DFT results

Formula; Space group; System; Functional; Remark; Theoretical Eg (direct) [eV]; measured
LaSc2AlN4; P2/m, monoclinic; lattice parameters set to YSc2AlN4 values; GGA-PBE; doubtful: the gap is so narrow that the bands may be crossed or inverted; 0.098; -
ordered Hf0.5Ti0.5Se2; P21/m, monoclinic; -; PW91; -; 0.312; -
PBr3; P63, hexagonal; biaxial ε∥ = -1%, (0001) plane; r²SCAN+D3(BJ); -; 3.408; -
K2TaNbO6; Pm, monoclinic; biaxial ε∥ = -1.5%, (001) plane; optB88-vdW; -; 2.639; -
ZnCdSSe; Pm, monoclinic; +2% strain along [010], no Poisson relaxation; HSE06@PBE; -; 1.818; Cd0.5Zn0.5S0.5Se0.5 (wurtzite, P63mc): band gap 2.43 eV (film, 300 K, optical transmission)
Cd2ZnTe3; Cm, monoclinic; -; HSE06@PBE; -; 1.309; -
LiBeSb; P63mc, hexagonal; -; LAK; -; 1.452; -
gamma-Si3N4; -; -; GGA-PBE; -; 3.363; band gap 4.8 eV (cubic spinel, powder, soft X-ray absorption and emission spectroscopy)
CdI2-type HfS2; -; -; GW (G0W0 from PBE); -; 2.718; -
NaLiBa2Pd2H6; P-3m1, trigonal; -; PBE+SOC; -; 1.734; -
Cd2SeSO8; Amm2, orthorhombic; -; PBE+D3(BJ); -; 2.289; -
ordered Al0.25Ga0.75N; Cm, monoclinic; -; HSE06@PBE; -; 3.932; Al0.25Ga0.75N (alloy, P63mc): band gap 3.95 eV (film, 106 nm, 300 K, spectroscopic ellipsometry)